Simulation summary

ScNi [No. 221]
functional: PBEsol
atomic volume: 15.2 Å³ per atom
expt.: volume = 15.94 Å³/atom (diffraction)

Pd4PtInP [No. 123]
functional: r2SCAN
magnetization M: 0.00 μB/atom

NaBa(CO3)F [No. 187]
functional: r2SCAN
magnetization M: 0.00 μB/atom

BaHgBO3 [No. 12]
functional: r²SCAN+rVV10
ρ: 6.24 g/cm3
ΔE vs. competing phases: 43 meV atom⁻¹
atomization energy per atom: 5.27 eV per atom

Na2ThSb2 [No. 164]
functional: r²SCAN+rVV10
ΔH_f: -0.79 eV per atom

Li2MgHfF8 [No. 82], temperature: 300
functional: Boltzmann equation in PET-MAD, on a structure that the potential relaxed and DFT didn't
proportion of lattice thermal conductivity due to interband phonon tunnelling at 300 K (Boltzmann transport, machine-learned interatomic potential): 36 %
MLIP-BTE ratio of four-phonon to total scattering for heat-conducting modes at T = 300 K: 11 %
phonon mean free path at 50% cumulative lattice thermal conductivity at 300 K (BTE, machine-learning potential): 4.1 nm

SrIn2P2 [No. 194]
functional: HSE06
calculated E_gap: 0.94 eV

NaAlO2 [No. 33]
functional: r2SCAN
ρ: 2.77 g/cm3
ΔE vs. competing phases: -107 meV atom⁻¹
atomization energy per atom: 5.40 eV per atom
expt.: density = 2.693 g/cm³ (β)

Rb2CuRhBr6 [No. 225], element: Cu
functional: PET-MAD, harmonic (on a structure that the potential relaxed and DFT didn't)
lowest Γ-point optical phonon frequency from a machine-learned potential (negative if imaginary): -25 cm^-1
highest Γ-point phonon frequency without LO-TO splitting (machine-learning potential): 205 cm^-1
minimum phonon frequency over cell-doubling q-points with a machine-learned interatomic potential (negative values denote imaginary frequencies): -26 cm^-1
wavenumber of the largest imaginary mode from a machine-learned force field (written as negative, 0 if absent): -26 cm^-1
highest phonon frequency from a machine-learned interatomic potential: 211 cm^-1
octahedral rotation mode frequency from a machine-learning interatomic potential (negative values denote imaginary modes): -25 cm^-1

BaTi2O5 [Pnma]
functional: r²SCAN+rVV10
ρ: 4.78 g/cm3
ΔE vs. competing phases: 13 meV atom⁻¹
atomization energy per atom: 6.73 eV per atom
expt.: BaTi2O5 (monoclinic, C2): density = 5.2 g/cm³ (single crystal)

Tl2TaMoS4 [No. 187]
functional: r²SCAN, for the best-conducting or the mean polarisation
lowest plasmon energy ħω_p (highest-conductivity or averaged polarization): 1.68 eV

HfGeAs [No. 129]
functional: PBEsol
magnetization M: 0.00 μB/atom

InNb2CS2 [P-3m1]
functional: r2SCAN
v_F (rms): 6.68 10⁵ m/s
mean in-plane plasma energy ħω_p from r²SCAN: 5.97 eV

CsIO2F2 [Cmcm]
functional: r²SCAN+rVV10
ρ: 3.88 g/cm3
ΔE vs. competing phases: 61 meV atom⁻¹
atomization energy per atom: 3.16 eV per atom

SrSb2SeF [C2/m]
functional: r2SCAN
width of the hyperbolic energy window: 1.21 eV
C* value in CIELAB colour space: 8
CIELAB lightness: 79
red–green coordinate a*: -1
b*: 8
flat-surface solar absorptance: 44 %

ZrAl2B4 [No. 71]
functional: anisotropic Eliashberg theory in r²SCAN
anisotropic Eliashberg T_c (r2SCAN): 6.8 K

TiNb2B4C [No. 166]
functional: r2SCAN
ρ: 6.34 g/cm3
ΔE vs. competing phases: 9 meV atom⁻¹
atomization energy per atom: 7.11 eV per atom
density of states at the Fermi level: 0.23 per eV per atom

Na2SrGeO4 [I-42m]
functional: r2SCAN
incompressibility: 73 GPa

TaNbSn [No. 63]
functional: r2SCAN
ΔH_f: -0.11 eV per atom

SrZnOS [No. 186]
functional: r2SCAN
calculated Kane energy at the minimum direct band gap: 9.13 eV
calculated blueshift of the optical absorption onset from the electronic band gap: 0.03 eV

HgSnF6 [No. 148]
functional: r2SCAN
calculated Kane energy at the minimum direct band gap: 0.00 eV

MgSnP2 [No. 115]
functional: r2SCAN
ΔH_f: -0.40 eV per atom

YCuTe2 [No. 156]
functional: HSE06
magnetization M: 0.00 μB/atom

Ba2Au2GaP [No. 187]
functional: r2SCAN
ρ: 7.81 g/cm3
ΔE vs. competing phases: 65 meV atom⁻¹
atomization energy per atom: 3.70 eV per atom
density of states at the Fermi level: 0.52 per eV per atom